Within DFT-LDA, Cd3HgSTe3 (#44) is found to have a V/N of 30 Å3/atom. Within PET-OMAD-S (machine-learned potential), PdAgCu2 (#123) is found to have a c44 of 83.16 GPa, a ν (Hill average) of 0.353, a longitudinal sound speed in the polycrystalline material of 4.514 km/s, a S-wave velocity of the polycrystalline material of 2.150 km/s and a Debye temperature from elastic constants of 302.5 K. Cu3Sn2Sb2 (#8) was studied in AM05, where its calculated energy gap equals 0.0 eV. Within DFT-LDA, FeS (#194) (remark: doubtful: it includes the strain energy of another functional's geometry) is found to have an E_f of -0.5 eV/atom. In the lab, FeS (pyrrhotite) shows a formation enthalpy of -23.9 kcal/mol (298 K, iron-rich). Within GGA-PBE, Pt2TiSi (#26) is found to have an E_f of -0.8 eV/atom. Within DFT-LDA, In2PBi (#156) is found to have a density of states within about 0.2 eV of the Fermi energy of 0.151 states/eV per atom and a mean magnitude of the group velocity on the Fermi surface of 3.350 10⁵ m/s. Ca2H2ClBr (#99) (-3% biaxial strain in the (001) plane) was studied in HSE06 hybrid DFT, where its calculated energy gap equals 5.1 eV. Within DFT-LDA, NiZnSn2 (P-3m1) (remark: without LO-TO splitting) is found to have a highest phonon wavenumber at q = 0 (without LO–TO splitting) of 253 1/cm. Within GGA-PBE, L12 ScPt3 is found to have a V/N of 16 Å3/atom. In experiments on it, the volume is 15.50 Å³/atom (diffraction). Within rev-vdW-DF2, TiPtS4 (#10) is found to have a direction-averaged hole mass mh (harmonic mean) of 0.498 mₑ. ordered ZnSe0.5Te0.5 (#156) was studied in revTPSS, where its average electron effective mass equals 0.12 mₑ. Within r2SCAN+D3(BJ), NbMo3S8 (#25) (+3% uniaxial strain along [001]) is found to have an a of 3.192 Å, a b-axis length of 12.12 Å, a unit-cell parameter c of 5.738 Å, a ρ_calc of 4.767 g/cc, a mean nearest-neighbour distance of 2.414 Å and a smallest first-neighbour distance of niobium of 2.434 Å. Zr3S4Se2 (P-3m1) was studied in r2SCAN meta-GGA, where its calculated energy gap equals 0.8 eV. Within rev-vdW-DF2, SbBN2 (P-6m2) is found to have a density of states within about 0.2 eV of the Fermi energy of 0.413 states/eV per atom. Within PBE+D3(BJ), SnCdO2 (#99) (on the lattice of SnZnO2) is found to have a mean nearest-neighbour distance of 2.199 Å and a mean Cd-site bond distance (CN = 4) of 2.243 Å. zinc-blende CdSe (F-43m) was studied in GGA-PBE, where its V/N equals 30 Å3/atom. In experiments on CdSe (P63mc), the volume is 28.05 Å³/atom (diffraction).